{"formula": "Re2Be", "sg": "I4/mcm", "xc": "r2SCAN", "total magnetic moment per atom [μB per atom]": 0.00}
{"formula": "TmVO3(001) surface", "sg": "Pnma", "xc": "r2SCAN", "surface energy γ [J/m^2]": 1.76}
{"formula": "rock salt cerium monoantimonide", "xc": "r2SCAN", "volume [Å³ per atom]": 34.2}
{"formula": "Mo3Si4", "sg": "I4/mmm", "xc": "r2SCAN", "modulus of elasticity in shear [GPa]": 175, "modulus of elasticity [GPa]": 418}
{"formula": "Li2C6H4O8S2·4H2O", "sg": "P-1", "xc": "HSE06", "theoretical bandgap energy [eV]": 4.30}
{"formula": "Zr3Cu4Ge4", "sg": "Immm", "xc": "PBEsol", "total magnetic moment per atom [μB per atom]": 0.00}
{"formula": "MgBeO2", "sg": "I-42d", "xc": "r2SCAN", "total magnetic moment per atom [μB per atom]": 0.00}
{"formula": "MgZr(BO3)2", "sg": "R-3", "xc": "diffusion Monte Carlo on cohesion (with LDA's fixed nodes)", "DMC cohesive energy [eV per atom]": 6.74}
{"formula": "Fe2Al9(102) surface", "sg": "P2_1/c", "xc": "r2SCAN", "work function φ [eV]": 4.28}
{"formula": "Zr3NiO(001) surface", "sg": "Cmcm", "case": "treated as non-magnetic", "xc": "PBEsol", "surface energy γ [J/m^2]": 2.01}
{"formula": "Li2Ba2CeO5", "sg": "C2/m", "xc": "HSE06", "theoretical minimum direct band gap [eV]": 4.31, "density [g/cm³]": 5.64, "energy above the convex hull of competing phases [meV/atom]": 5}
{"formula": "AgCuCdSiS4", "sg": "Pc", "xc": "HSE06+D3", "theoretical minimum direct band gap [eV]": 2.38, "theoretical band-gap energy (incl. SOC) [eV]": 2.37, "density [g/cm³]": 4.57, "energy above the convex hull of competing phases [meV/atom]": 4}
{"formula": "ZrMo3B2C2(001) surface", "sg": "Amm2", "xc": "r2SCAN", "surface energy γ [J/m^2]": 2.16}
{"formula": "Rb2NaAlO3", "sg": "C2/m", "xc": "r²SCAN+rVV10", "E_form [eV per atom]": -2.17}
{"formula": "Na4TeO5", "sg": "P-1", "xc": "r2SCAN", "total magnetic moment per atom [μB per atom]": 0.00}
{"formula": "KSbP2S6", "sg": "P2_1", "xc": "HSE06", "theoretical bandgap energy [eV]": 3.17, "expt.": "band gap 2.9 eV (powder, 295 K, UV-vis diffuse reflectance)"}
{"formula": "Sr5Bi2Se2S6", "sg": "P-3m1", "xc": "r²SCAN+rVV10", "E_form [eV per atom]": -1.79}
{"formula": "V8MoCr2(50-1) surface", "sg": "C2/m", "xc": "r2SCAN", "work function φ [eV]": 3.65}
{"formula": "Na5GaF8", "sg": "Cmmm", "xc": "r2SCAN", "volume [Å³ per atom]": 13.8}
{"formula": "half-Heusler ScPdSb", "sg": "F-43m", "xc": "the RPA on a second structure type (on r²SCAN's orbitals)", "RPA total energy of the ZrBeSi-type polymorph relative to this structure [meV/atom]": 232, "magnitude of the RPA energy difference from the ZrBeSi-type phase [meV/atom]": 232}
{"formula": "CdNi2TeO6", "sg": "R3", "xc": "r²SCAN+U", "bulk modulus B_0 [GPa]": 163}
{"formula": "HfZrNi4B4", "sg": "P4/mmm", "case": "treated as non-magnetic", "xc": "r2SCAN", "density [g/cm³]": 8.92, "E_coh [eV per atom]": 6.21, "density of states at the Fermi level [per eV per atom]": 0.514}
{"formula": "double perovskite Ba2NiMoO6", "xc": "r2SCAN", "E_form [eV per atom]": -2.52}
{"formula": "VCr3", "sg": "Fm-3m", "xc": "r2SCAN", "volume [Å³ per atom]": 12.8}
{"formula": "Ti2AsTe2", "sg": "R-3m", "xc": "linear response in r²SCAN", "electron-phonon coupling constant λ (r2SCAN)": 0.32}
{"formula": "defect chalcopyrite cadmium gallium sulfide", "sg": "I-4", "xc": "r2SCAN", "volume [Å³ per atom]": 22.8, "expt.": "volume 22.37 Å³/atom (diffraction)"}
{"formula": "Ti2TaSn", "sg": "Cmcm", "xc": "r²SCAN with the coupling to phonons", "electronic specific heat coefficient γ calculated with r2SCAN [mJ/(mol K²)]": 12.44}
{"formula": "antifluorite disodium telluride", "xc": "diffusion Monte Carlo on cohesion (with LDA's fixed nodes, against r²SCAN+rVV10)", "diffusion Monte Carlo correction to the cohesive energy [eV per atom]": 0.00}
{"formula": "CrMnB3", "sg": "Cmcm", "xc": "PBEsol", "volume [Å³ per atom]": 7.6}
{"formula": "Y4PdGa3", "sg": "Pmm2", "xc": "derived from VASP (r²SCAN) and from the RPA on formation and cohesion (on r²SCAN's orbitals)", "discrepancy in energy of formation between the random-phase approximation and the exchange-correlation functional [eV per atom]": 0.019}
{"formula": "Li2SnS3", "sg": "C2/c", "xc": "r2SCAN", "bulk modulus B_0 [GPa]": 46}
{"formula": "brucite magnesium dihydroxide", "xc": "rev-vdW-DF2", "density [g/cm³]": 2.39, "energy above the convex hull of competing phases [meV/atom]": -16, "expt.": "density 2.4 g/cm³ (brucite, synthetic)"}